According to HSE06+D3, HfMoO5 in P21/c, no. 14 has a mean atomic volume of 12 Å3/atom.
At the DFT-r2SCAN level, CaAl2HfO6 in Pmn21, no. 31 shows a mean atomic volume of 10 Å3/atom.
At the DFT-r2SCAN level, Cu2ZrO5 in I4/mcm, no. 140 shows a mean atomic volume of 10 Å3/atom.
At the r2SCAN+rVV10 level, BaSe2S in Cmm2, no. 35 shows a mean atomic volume of 27 Å3/atom.
Measurements on Ti2CS (P63/mmc) find a volume of 12.49 Å³/atom (diffraction). At the DFT-r2SCAN level, Ti2CS MAX phase shows a mean atomic volume of 12 Å3/atom.
At the r2SCAN+rVV10 level, Y3AlSb4 in R3m, no. 160 shows a mean atomic volume of 30 Å3/atom.
At the DFT-r2SCAN level, HfAl3Si in Cm, no. 8 shows a mean atomic volume of 17 Å3/atom.
When CoO (Fm-3m) is measured, the volume is 9.68 Å³/atom (diffraction). At the r2SCAN+U level, CoO in P63/mmc shows a mean atomic volume of 10 Å3/atom.
According to DFT-r2SCAN, Zr2CrAg in P4/nmm, no. 129 has a mean atomic volume of 19 Å3/atom.
According to DFT-r2SCAN, PdGaAl in F-43m, no. 216 has a mean atomic volume of 17 Å3/atom.
According to DFT-r2SCAN, W4Tc in I4/m has a mean atomic volume of 16 Å3/atom.
In the lab, Mg2Mo3O8 (P63mc) shows a volume of 10.93 Å³/atom (293 K, diffraction). According to r2SCAN+U, majindeite (Mg2Mo3O8) has a mean atomic volume of 11 Å3/atom.
At the DFT-r2SCAN level, InGa2AlO6 in P21/c, no. 14 shows a mean atomic volume of 11 Å3/atom.
According to r2SCAN+U, RhVOF4 in P21/c, no. 14 has a mean atomic volume of 12 Å3/atom.
At the r2SCAN+rVV10 level, Ru2VO7 in P2/c, no. 13 shows a mean atomic volume of 10 Å3/atom.
At the r2SCAN+rVV10 level, MoMnSb2 in P21/m, no. 11 shows a mean atomic volume of 20 Å3/atom.
According to r2SCAN+U, Ni2CoMoO6 in P-1, no. 2 has a mean atomic volume of 11 Å3/atom.
According to DFT-r2SCAN, SrMgMn2O3Te in I4mm has a mean atomic volume of 16 Å3/atom.
At the r2SCAN+rVV10 level, NaScGeS4 in Pnma shows a mean atomic volume of 23 Å3/atom.
At the r2SCAN+rVV10 level, Ru2IrO7 in P21212, no. 18 shows a mean atomic volume of 10 Å3/atom.
At the DFT-r2SCAN level, Be3WN4 in I-42m, no. 121 shows a mean atomic volume of 9 Å3/atom.
According to DFT-r2SCAN, MnOs in Pm-3m, no. 221 has a mean atomic volume of 13 Å3/atom.
Experiment gives Zn4B6O13 (I-43m) a volume of 9.07 Å³/atom (120 K, diffraction). According to DFT-r2SCAN, Zn4B6O13 in I-43m has a mean atomic volume of 9 Å3/atom.
At the r2SCAN+rVV10 level, Sc2S5 in P-1, no. 2 shows a mean atomic volume of 22 Å3/atom.
According to DFT-r2SCAN, CaCoC in P42/mmc, no. 131 has a mean atomic volume of 16 Å3/atom.
At the DFT-r2SCAN level, Hf9Zn7 in Pm-3m, no. 221 shows a mean atomic volume of 18 Å3/atom.
According to r2SCAN+U, Fe11O16 in P63mc has a mean atomic volume of 11 Å3/atom.
At the DFT-r2SCAN level, Mn2SnGe in P21, no. 4 shows a mean atomic volume of 17 Å3/atom.
According to DFT-r2SCAN, ThHf2Fe9 in P63/mmc, no. 194 has a mean atomic volume of 15 Å3/atom.
According to r2SCAN+rVV10, ZrSbAs in Pnnm, no. 58 has a mean atomic volume of 22 Å3/atom.
At the r2SCAN+rVV10 level, MgZrTe3 in Pnma, no. 62 shows a mean atomic volume of 33 Å3/atom.
At the DFT-r2SCAN level, TiW2Ni in Pmma, no. 51 shows a mean atomic volume of 15 Å3/atom.